With HSEsol, we obtain for the (010) surface of Ge5SSe2Te2 (space group Cm) (8.0 Å film) a calculated energy gap of 1.13 eV. With HSE, we obtain for an ultrathin sheet of TaVO5 (space group P21/m, No. 11) (1-layer) a calculated energy gap of 3.42 eV. Calculations on the (110) cubic gallium antimonide surface (11.0 Å thick film) with r²SCAN+D4 yield a calculated energy gap of 0.70 eV. Experimentally, bulk GaSb (ZnS type, F-43m) has a band gap of 0.7 eV (298 K). Calculations on a film with its surfaces parallel to the (10-10) planes of AuCuSn2 (approx. thickness 7 Å, Ga instead of the outermost Sn) with revPBE yield a calculated energy gap of 0.00 eV. Calculations on ordered Ge0.25Si0.75O2 (space group P2/m, No. 10) with HSE06@PBE yield a calculated energy gap of 5.50 eV. Calculations on the (010) surface of MgCd2ZnTe4 (space group Cm) (6.9 Å film) with PBE0@PBE yield a calculated energy gap of 3.09 eV. With GW (G0W0@PBE), we obtain for niobium mononitride (space group I41md, No. 109) a calculated energy gap of 0.61 eV. In experiments on NbN (Fm-3m), the band gap is 0 eV (a metal, no gap). Calculations on rutile magnesium fluoride with GGA-PBEsol yield a calculated energy gap of 6.70 eV. In the lab, it shows an optical gap of 11.8 eV (single crystal, approximate one-photon absorption edge). Calculations on MgHg2 (space group C2/m, No. 12) with GGA-PBEsol yield a calculated energy gap of 0.00 eV. In the lab, MgHg2 (tI6 (MoSi2), I4/mmm) shows a band gap of 0 eV (a metal, no gap). Calculations on InGaAlN3 (space group Cm) with GGA-PBE yield a calculated energy gap of 1.34 eV. With HSE, we obtain for the (100) surface of Mg3SSeTe (space group Imm2) (6.4 Å film) a calculated energy gap of 2.98 eV. Calculations on a film with its surfaces parallel to the (010) planes of PtNiSi2 (around 12 Å in thickness, indices relative to the ordered structure's axes) with r²SCAN yield a calculated energy gap of 0.00 eV. Calculations on YSc2N3 (space group Immm) with HSE yield a calculated energy gap of 0.97 eV. Calculations on an ultrathin sheet of SnPtSe3S with HSE yield a calculated energy gap of 1.69 eV. With GGA-PBE, we obtain for tellurium trioxide (space group R-3c, No. 167) a calculated energy gap of 1.16 eV. Experiment gives it a band gap of 3.25 eV (VF3-type rhombohedral (phase I, beta-TeO3), powder). Calculations on the (11-20) cesium hexafluoroantimonate surface (space group R-3, No. 148) (8.2 Å thick film) with HSE06@PBE yield a calculated energy gap of 7.55 eV.